DFT results

* cubic Cs2ScAgF6 (No. 225): GGA-PBEsol mean atomic volume 17.8 Å3/atom
* monoclinic Cd2SnSe3S (No. 9): GGA-PBEsol mean atomic volume 27.5 Å3/atom
* VSe (P63/mmc), +2% biaxial strain in the (0001) plane, other dimensions held: PBEsol+DMFT (remark: not the ground state) largest persistent d-electron local moment in the paramagnet 2.969 μ_B, largest instantaneous d-electron local moment 3.110 μ_B
* 4Hc-TaSe2 (P63mc): rev-vdW-DF2 formation energy from the elements -0.81 eV per atom
* ZrPt5Co2 (I4/mmm), spins ferromagnetic: GGA-PBEsol mean atomic volume 14.5 Å3/atom
* monoclinic GaVO4 (No. 13): WC calculated VBM–CBM gap 1.46 eV
* Zr4C2AsSe (P-6m2): r²SCAN mean atomic volume 16.5 Å3/atom
* B2 TiIr, at 8 GPa: AM05 reflectance R at λ = 589 nm 44.88 %, index of refraction n for 589 nm light 3.709, optical constant k at λ = 589 nm 2.178, index of refraction n for 193 nm light 1.091, optical constant k at λ = 193 nm 2.674
* PuSbTe (P4/nmm): GGA-PBEsol calculated VBM–CBM gap 0.00 eV
* monoclinic C4Br2F6Te (No. 15): r2SCAN+D3(BJ) (remark: doubtful) hole effective mass (harmonic mean over directions) 2.365 m0
* rhombohedral ScBi2Se4 (No. 166): vdW-DF3-opt1 mean atomic volume 25.9 Å3/atom
* C10H8Br2Cl2As2Pt (P-1): HSE06+D3(BJ) calculated smallest direct gap 2.155 eV
* monoclinic AlBiO3 (No. 12), +2% (001) biaxial strain: r²SCAN (remark: doubtful: two programs disagree under PBEsol) hole effective mass (harmonic mean over directions) 2.497 m0
* LaCuN3 (R-3m), on the lattice of LaCuO3: PBEsol+DMFT calculated VBM–CBM gap 0.00 eV
* orthorhombic InTaO4 (No. 63), -2.4% (001) biaxial strain: HSE unit cell dimension a 5.843 Å, unit-cell parameter b 8.718 Å, c-axis length 6.845 Å, crystallographic density Dx 6.854 g/cm^3, avg. NN distance rNN 1.876 Å, shortest Ta–neighbor distance in the first coordination shell 1.805 Å
* orthorhombic HgSnSeTe (No. 38): r2SCAN+rVV10 unit cell dimension a 4.186 Å, unit-cell parameter b 4.082 Å, c-axis length 13.29 Å, crystallographic density Dx 7.692 g/cm^3, avg. NN distance rNN 2.813 Å, minimum nearest-neighbour distance for Hg 2.926 Å
* hexagonal MgZrPd (No. 189): r²SCAN calculated VBM–CBM gap 0.00 eV
* C5H5Cl3Ti (P21/m), at 2 GPa: optB88-vdW calculated VBM–CBM gap 2.43 eV
* LiHf2Cl6 (P-31m): HSE mean atomic volume 21.9 Å3/atom
* orthorhombic AuGa2 (No. 64): GGA-PBEsol mean atomic volume 18.6 Å3/atom; vs experiment: AuGa2 (Fm-3m): volume 18.57 Å³/atom (diffraction)
* cubic La2Sn2O7 (No. 227), under uniaxial strain of -3% in the [001] direction, other dimensions fixed: WC hole effective mass (harmonic mean over directions) 0.994 m0
* tetragonal Ga2TeSe4 (No. 87), under uniaxial strain of +2% in the [001] direction, other dimensions fixed: AM05 calculated smallest direct gap 1.761 eV
* tetragonal InBi (No. 129), +4.5% equibiaxial strain in (100), other strain components zero: MACE-MPA-0 (machine-learned potential) min. optical phonon freq. at Γ (imag. as negative) 37.45 cm^-1
* tetragonal ScPt2Hg (No. 123): PET-MAD-S 1.6 (machine-learned potential) isotropic shear modulus μ (Hill approximation) 47.56 GPa, aggregate Young's modulus Y (VRH) 129.0 GPa, single-crystal elastic constant C11 196.0 GPa, single-crystal elastic constant C12 126.9 GPa, single-crystal elastic constant C13 118.1 GPa, single-crystal elastic constant C33 234.3 GPa
* CaCo5 (P6/mmm): PBEsol+SOC total magnetic moment per atom 1.32 Bohr magnetons per atom
* orthorhombic Cu2CoSnS4 (No. 42), uniaxial [010] strain of -2%: GGA-PBEsol maximum local spin moment 1.853 μ_B, strain energy 2.194 meV/atom, uniaxial stress (tension positive) -1.807 GPa
* Al7P6Sb (Cm), +0.75% uniaxial strain along [010]: GLLB-SC calculated smallest direct gap 1.359 eV
* HfTi3N2 (P4mm): r²SCAN near-Fermi-level density of states (DOS, window half-width ≈ 0.2 eV) 0.461 states/eV per atom, isotropic shear modulus μ (Hill approximation) 119.0 GPa, aggregate Young's modulus Y (VRH) 297.0 GPa, single-crystal elastic constant C11 361.3 GPa, single-crystal elastic constant C12 126.0 GPa, single-crystal elastic constant C13 127.5 GPa
* trigonal ScPbIO6 (No. 149), lattice parameters set to GaPbIO6 values: G0W0+BSE n at 589 nm including e–h interaction 2.001
* Bi2Sb4SeTe8 (Cm), +1.2% biaxial strain in the (001) plane: HSE06+D3 unit cell dimension a 22.50 Å, unit-cell parameter b 4.327 Å, c-axis length 11.29 Å, crystallographic density Dx 6.766 g/cm^3, avg. NN distance rNN 2.981 Å, shortest Sb–neighbor distance in the first coordination shell 2.720 Å
* tetragonal BiSO (No. 139): HSE calculated VBM–CBM gap 1.12 eV
* Cu3VSSe3 (R3m): GGA-PBEsol hole effective mass (harmonic mean over directions) 0.536 m0, isotropic shear modulus μ (Hill approximation) 25.04 GPa, aggregate Young's modulus Y (VRH) 63.04 GPa, single-crystal elastic constant C11 77.06 GPa, single-crystal elastic constant C12 25.89 GPa